DFT results

Compound	Space group	Functional	V/N [Å³/atom]	experimental value
monoclinic As2 Ca1 P1	C2/m	r2SCAN	22	-
monoclinic Al3 Mn2 Si2	Cm	r2SCAN	13	-
Au5Ga2	C2/c	r2SCAN	18	-
Zr6Cr7	C2/m	r2SCAN	18	-
triclinic Ca8 Fe8 La8 O48 Ru1 Sn7	P1	r2SCAN+U	12	-
Mg15Hf48MnN16	Fmm2	r2SCAN	18	-
trigonal Co1 Cu3 Ga6	P3m1	r2SCAN	14	-
monoclinic Au1 I5 La4	C2/m	r2SCAN+rVV10	38	-
monoclinic Cd8 Nb1 P32 Si16 Zn7	C2	r2SCAN	20	-
rhombohedral Al4 Cu1 Pd2	R-3m	r2SCAN+rVV10	15	-
pyrochlore lanthanum dititanate	Fd-3m	r2SCAN+rVV10	13	La2Ti2O7 (P21): volume = 12.65 Å³/atom (diffraction)
trigonal ordered Rb1.5Na0.5WO4	P-3m1	r2SCAN	18	-
BaAg2F4	Pnma	r2SCAN	16	-
Rb24La7GaSb16O48	P-3m1	r2SCAN	21	-
cubic Co4 Ta1 Zr1	F-43m	r2SCAN	13	-
tetragonal Ag2 Mg1 Pd5	I4/mmm	r2SCAN	16	-
Ca11Zn(O2)6F12	P1	r2SCAN	13	-
CdAl4As4S	Cm	r2SCAN	23	-
Ni9InSb2	P4/mmm	r2SCAN	13	-
trigonal ordered CdSe0.8S0.2	P3m1	r2SCAN	28	-
monoclinic Ge1 Pd1 Te4	P2/m	r2SCAN+rVV10	26	-
La3Si	Pnma	PBEsol	30	-
monoclinic Ba2 In2 Sb3	C2/m	r2SCAN+rVV10	36	-
monoclinic C4 Nb4 Ti1	C2/m	r2SCAN	12	-
CsC2N3	Pbcm	r2SCAN	21	-
monoclinic Ba3 Ge2 Zn1	P2_1/c	r2SCAN+rVV10	37	-
orthorhombic magnesium plumbide	Pnma	r2SCAN	25	Mg2Pb (Fm-3m): volume = 26.62 Å³/atom (diffraction)
triclinic Ca8 In3	P-1	r2SCAN	33	-
trigonal Mg1 Sb4 Te7	P-3m1	optB86b-vdW	32	-
orthorhombic BiSbSe3	Pnma	r2SCAN+rVV10	28	-
tetragonal ordered In0.5Al0.5P	P-4m2	r2SCAN	23	-
trigonal As1 Fe1 Ge1 O6	P-31c	HSE06	10	-